First-principles data

| Crystal | Space group | Case | Theory | Remark | Result | experiment |
|---|---|---|---|---|---|---|
| orthorhombic Ag3Cu3Sn2 | Pmm2, no. 25 | +0.75% biaxial strain in the (001) plane | DFT-LDA | - | D(E) averaged from about 0.2 eV below to about 0.2 eV above EF 0.258 states/eV per atom | - |
| cubic Dy4MnAl12 | Im-3m, no. 229 | - | DFT (PBE) | - | V/N 19 Å^3/atom | - |
| orthorhombic HfZrTi2N4 | Cmme, no. 67 | - | MACE-MPA-0 (machine-learned potential) | - | formation energy -1.7 eV atom⁻¹ | - |
| VSnSe4 | - | freestanding sheet, +2% uniaxial strain along a shortest lattice vector | DFT (PBE) | doubtful | DOS spin polarization near EF 59.70 %; largest local magnetic moment (spin contribution) 0.956 μB | - |
| trigonal InGa2As2Sb | P3m1, no. 156 | - | optB86b-vdW | doubtful | D(E) averaged from about 0.2 eV below to about 0.2 eV above EF 0.029 states/eV per atom | - |
| rhombohedral Rb4PtPdF12 | R-3m, no. 166 | - | DFT (PBE) | - | me* 5.00 m0 | - |
| tetragonal CSi9 | I-4, no. 82 | - | r2SCAN meta-GGA | without LO-TO splitting | highest optical phonon frequency at Γ 688 1/cm | - |
| rhombohedral Sc2InGaO6 | R3, no. 146 | +1.5% biaxial strain in the (0001) plane, other dimensions held | r2SCAN meta-GGA | - | mean distance to the closest neighbouring atom 2.052 Å; shortest O–X distance (X in the first shell) 1.987 Å; largest O–ligand distance in the first coordination shell 2.315 Å | - |
| rhombohedral LiBiBr6 | R-3, no. 148 | - | r2SCAN meta-GGA | doubtful: it includes the strain energy of another functional's geometry | formation energy -0.8 eV atom⁻¹ | - |
| Al3PAs2 | P3m1 | - | DFT-LDA | - | V/N 22 Å^3/atom | - |
| trigonal CaMg2Bi2 | P-3m1, no. 164 | - | SevenNet-0 (machine-learned potential) | - | lowest optical-branch frequency at the BZ center (negative for an imaginary mode) 49.61 1/cm | - |
| trigonal HgZn5S6 | P3m1, no. 156 | - | DFT (PBE) | - | calculated minimum direct energy gap 0.850 eV | - |
| trigonal Cd2PCl | P3m1, no. 156 | - | DFT (PBEsol) | doubtful | formation energy -0.3 eV atom⁻¹ | - |
| α-quartz SiO2 | P3221 | -3.6% uniaxial strain along [0001], other dimensions held | non-SCC DFTB (tight binding) | - | E(ε) − E(0) 3.606 meV/atom; longitudinal stress in uniaxial tension (+) or compression (−) -2.686 GPa | - |
| monoclinic Cs2InCuO2 | C2/m, no. 12 | - | DFT (PBEsol) | - | calculated density 4.354 g/cm^3; mean distance to the closest neighbouring atom 2.273 Å; unit-cell edge length a 11.61 Å; b-axis lattice constant 5.817 Å; cell parameter along the c axis 5.381 Å; β (conventional cell) 92.00 deg | - |
| orthorhombic Zr3TiSe8 | Pmm2, no. 25 | - | MACE-MPA-0 (machine-learned potential) | doubtful: it relaxed to a cell whose proportions differ from the given one's by over 8% | V/N 31 Å^3/atom | - |
| monoclinic BiAl3O6 | Cm, no. 8 | - | DFT (PBEsol) | - | calculated minimum direct energy gap 1.591 eV | - |
| HfZrSiGeO8 | I-4 | +1.12% shear strain between [110] and [001] | DFT (PBE) | - | E(ε) − E(0) 0.287 meV/atom; τ_shear 0.772 GPa | - |
| tetragonal Mo4FeCoB4 | P4/m, no. 83 | -2% biaxial strain in the (110) plane | revPBE | - | magnetization M 0.2 μB/atom | - |
| hexagonal Ba2CuS3 | P-6, no. 174 | - | PET-OMat-S (machine-learned potential) | without LO-TO splitting | highest optical phonon frequency at Γ 336 1/cm | - |
| tetragonal Ba2HfReO6 | P4/mmm, no. 123 | - | DFT (PBE) | - | formation energy -2.7 eV atom⁻¹ | - |
| orthorhombic HfTiSi2 | Pmc21, no. 26 | +4.5% biaxial strain in the (001) plane, other dimensions held | vdW-DF | - | calculated E_gap 0.0 eV | - |
| orthorhombic In3AlP4 | Amm2, no. 38 | - | mBJ | - | calculated E_gap 1.8 eV | In3AlP4 (alloy, P63mc): band gap = 2.05 eV (nanostructure, 300 K, cathodoluminescence) |
| Al3InN4 | I4/mmm | +2.4% uniaxial strain along [001], other dimensions held | r2SCAN meta-GGA | - | me* 0.34 m0 | - |
| cubic HfCo2 | Fd-3m, no. 227 | on the lattice of TiCo2 | r2SCAN meta-GGA | - | D(E) averaged from about 0.2 eV below to about 0.2 eV above EF 0.870 states/eV per atom; DOS spin polarization near EF -43.07 %; largest local magnetic moment (spin contribution) 0.887 μB | - |
| cuprostibite (dicopper antimonide) | - | - | rSCAN | - | calculated E_gap 0.0 eV | band gap = 0 eV (a metal, no gap) |
| Ge2In2S5 | - | freestanding sheet | HSE06 hybrid DFT | - | E_vac − E_CBM 5.0 eV | - |
| rhombohedral CsLuS2 | R-3m, no. 166 | - | PBE0@PBE | - | calculated minimum direct energy gap 4.562 eV | - |
| trigonal Ga5AlP6 | P3m1, no. 156 | +1% biaxial strain in the (0001) plane, other dimensions held | DFT (PBE) | doubtful | static k value 12 | - |
| LiI | Fm-3m | - | DFT-LDA | - | V/N 24 Å^3/atom | volume = 27.00 Å³/atom (diffraction) |
| tetragonal Ba2ZrSnO6 | P4/mmm, no. 123 | - | DFT (PBEsol) | - | formation energy -2.9 eV atom⁻¹ | - |
| fergusonite yttrium orthoniobate | - | +0.75% uniaxial strain along [001] | r2SCAN+rVV10 | doubtful | me* 1.52 m0 | - |